Calculated properties

orthorhombic InPtSr (Pnma) was studied in GGA-PBEsol, where its volume equals 23.8 Å³ per atom.

orthorhombic NiPt2Fe (Pmmm) was studied in r2SCAN meta-GGA, where its volume equals 13.5 Å³ per atom.

orthorhombic HgZnPb2Te4 (Cmmm) was studied in GGA-PBEsol, where its volume equals 30.5 Å³ per atom.

monoclinic AlGaIn4Sb6 (Cm) was studied in GGA-PBEsol, where its volume equals 32.7 Å³ per atom.

As measured, C18H10Br2N2O4 (P21/c) at ambient pressure has a volume of 11.16 Å³/atom (300 K, diffraction). C18H10Br2N2O4 (P21/c) (at 0.5 GPa) was studied in DFT-LDA, where its volume equals 10.1 Å³ per atom.

InBiNb2O8 (I-4) was studied in r2SCAN meta-GGA, where its volume equals 12.4 Å³ per atom.

Within SevenNet-l3i5 (machine-learned potential), orthorhombic Ni6PdIr2Fe3 (Pmm2) ((001) in-plane biaxial strain of +1.2%) is found to have a volume of 12.3 Å³ per atom.

SnAu2InBi (P3m1) was studied in GGA-PBEsol, where its volume equals 27.4 Å³ per atom.

cubic Cu3Ti (Pm-3m) was studied in EAM (force field), where its volume equals 13.2 Å³ per atom.

Within GGA-PBEsol, rhombohedral Fe3VTa2 (R-3m) (120° spin structure) is found to have a volume of 12.8 Å³ per atom.

Within PET-OMat-S (machine-learned potential), LaYCo2CSi2 (Cm) is found to have a volume of 16.4 Å³ per atom.

When unstrained SnCuNi2 (Fm-3m) is measured, the volume is 13.05 Å³/atom (diffraction). Within SevenNet-l3i5 (machine-learned potential), cubic SnCuNi2 (Fm-3m) (uniaxial strain ∥ [001]: -0.75%) is found to have a volume of 13.3 Å³ per atom.

Within HSE06 hybrid DFT, orthorhombic AlCsS2 (Immm) (8 GPa) is found to have a volume of 23.9 Å³ per atom.

Within PET-OMat-S (machine-learned potential), orthorhombic Ti2MgO4 (Cmcm) is found to have a volume of 10.0 Å³ per atom.

W2Pt2Se5Te3 (P3m1) was studied in rVV10, where its volume equals 24.2 Å³ per atom.

Within rev-vdW-DF2, cubic CSe (P213) (remark: doubtful: two programs disagree under rev-vdW-DF2) is found to have a volume of 23.2 Å³ per atom.